## tetragonal AgAu (I4_1/amd, tetragonal), started as I41/amd
r²SCAN results
elastic stiffness constant C13: 119.5 GPa
elastic stiffness constant C33: 149.2 GPa
elastic stiffness constant C44: 44.69 GPa
Voigt-Reuss-Hill Poisson ratio ν_VRH: 0.395
speed of sound (longitudinal, polycrystalline): 3.387 km s⁻¹
transverse wave speed c_T in a polycrystalline solid: 1.411 km s⁻¹

## orthorhombic Sn2Pb2STe3 (Pmmm, orthorhombic)
PBEsol results
volume per atom: 30 Å³/atom

## hexagonal W2Ta (P6_3/mmc, hexagonal)
MACE-MPA-0 (machine-learned potential) results
volume per atom: 17 Å³/atom

## monoclinic V2PdS2Se4 (C2/m, monoclinic)
rVV10 results
volume per atom: 20 Å³/atom

## rhombohedral Ni2TiZrSi2 (R3m, rhombohedral)
SevenNet-0+D3(BJ) (machine-learned potential) results
VRH shear modulus G: 40.17 GPa
Young's modulus (Voigt–Reuss–Hill average): 110.6 GPa
elastic stiffness constant C11: 201.8 GPa
elastic stiffness constant C12: 120.2 GPa
elastic stiffness constant C13: 126.3 GPa
elastic stiffness constant C33: 195.4 GPa

## Mg3Cd3Se4Te2 (P3m1)
PBEsol results
bulk modulus B_0: 45 GPa

## TiSn3S6Te2 (P3m1)
LDA results
remark: doubtful: it includes the strain energy of another functional's geometry
E_f: -0.7 eV per atom

## Ag7Pb3 (C2/m), at 2.5 GPa
r²SCAN results
lattice parameter a: 15.65 Å
unit cell dimension b: 4.279 Å
unit-cell edge length c: 6.168 Å
density ρ: 11.35 g/cc
mean nearest-neighbor separation: 2.967 Å
shortest center-to-vertex distance in the Ag coordination polyhedron: 2.954 Å

## orthorhombic FeNa2Br4 (Cmmm, orthorhombic), spins parallel
LDA results
magnetization M: 0.6 μB per atom

## trigonal Sc2CI2 (P-3m1, trigonal), -0.5% biaxial strain in the (0001) plane
r2SCAN+rVV10 results
calculated band gap: 0.2 eV

## orthorhombic Cu2BaSe2, +2.4% biaxial strain in the (001) plane, other dimensions held
M06-HF results
calculated band gap: 7.0 eV
observed: unstrained Cu2BaSe2 (Pnma): band gap 1.63 eV (diffuse reflectance)

## hexagonal neptunium trichloride (NpCl3) (P6_3/m, hexagonal), +1% uniaxial strain along [0001]
AM05+U results
volume per atom: 26 Å³/atom
observed: unstrained NpCl3 (P63/m): volume 25.36 Å³/atom (diffraction)

## rhombohedral Pt2NiCo4Ru (R-3m, rhombohedral)
PBEsol results
average DOS within approximately ±0.2 eV of the Fermi level: 1.798 states/eV per atom
spin polarization ratio near the Fermi energy: -49.01 %
max. atomic spin moment m_s: 1.785 Bohr magnetons

## monoclinic Ni2Mg2Si3 (C2/m, monoclinic)
HSE06 results
average DOS within approximately ±0.2 eV of the Fermi level: 0.222 states/eV per atom

## tetragonal AgCu2Zn (P4/mmm, tetragonal)
PBEsol results
E_f: 0.0 eV per atom

## L12 Pt3Co, +0.5% uniaxial strain along [001]
MEAM (force field) results
elastic strain energy: 0.161 meV atom⁻¹
uniaxial stress σ (positive in tension): 0.726 GPa

## ZnAu5P (P4/mmm)
PBEsol results
E_f: 0.0 eV per atom

## monoclinic InB5P3As3 (Cm, monoclinic), +4.5% shear strain between [100] and [010]
HSE06 results
average DOS within approximately ±0.4 eV of the Fermi level: 0.091 states/eV per atom

## orthorhombic MoTa2O8 (Cmm2, orthorhombic), at 10 GPa
GLLB-SC results
hole effective mass m_h* harmonically averaged over directions: 2.304 m_e

## tetragonal Ag3NiHf8 (P4/mmm, tetragonal)
LDA results
remark: doubtful: it includes the strain energy of another functional's geometry
E_f: -0.2 eV per atom

## cubic Ge7C (P-43m, cubic)
SCAN results
average DOS within approximately ±0.2 eV of the Fermi level: 0.083 states/eV per atom

## triclinic C8H16N2O8S2 (P-1, triclinic), -0.5% uniaxial strain along [001]
rVV10 results
remark: doubtful
hole effective mass m_h* harmonically averaged over directions: 8.146 m_e

## tetragonal Hf3Sr4O10 (I4/mmm, tetragonal), +1% biaxial strain in the (110) plane, other dimensions held
r²SCAN results
electron band mass: 0.52 m_e

## tetragonal Ni2SrGe2 (I4/mmm, tetragonal)
r²SCAN results
E_f: -0.5 eV per atom

## monoclinic Ni3Pt2B2 (C2/m, monoclinic), at 4.5 GPa
PBEsol results
power reflection coefficient at 589 nm: 60.13 %
index of refraction at 589 nm: 2.549
optical extinction coefficient at a wavelength of 589 nm: 3.603
index of refraction at 193 nm: 1.959
optical extinction coefficient at a wavelength of 193 nm: 1.684

## rhombohedral Pb2CdBr6 (R-3m, rhombohedral)
r2SCAN+rVV10 results
hole effective mass m_h* harmonically averaged over directions: 1.212 m_e

## tetragonal Al2MnB2 (P4/mbm, tetragonal)
optB86b-vdW results
average DOS within approximately ±0.2 eV of the Fermi level: 0.572 states/eV per atom
spin polarization ratio near the Fermi energy: -24.65 %
max. atomic spin moment m_s: 0.351 Bohr magnetons

## monoclinic VHfS4 (C2/m, monoclinic)
TM results
calculated band gap: 0.0 eV

## cubic triiron silicide (Fe3Si) (Fm-3m, cubic)
HSEsol results
calculated band gap: 0.0 eV
observed: band gap 0 eV (metallic, no gap)

## tetragonal ReMo4 (I4/m, tetragonal)
r²SCAN results
average DOS within approximately ±0.2 eV of the Fermi level: 0.763 states/eV per atom

## monoclinic SnGeSSe (Pm, monoclinic), +1.5% shear strain between [100] and [001]
evGW@r2SCAN results
calculated band gap: 0.6 eV

## tetragonal SnCo8 (I4/mmm, tetragonal), spins ferromagnetic
WC results
average DOS within approximately ±0.4 eV of the Fermi level: 1.067 states/eV per atom
spin polarization ratio near the Fermi energy: -47.40 %
max. atomic spin moment m_s: 1.463 Bohr magnetons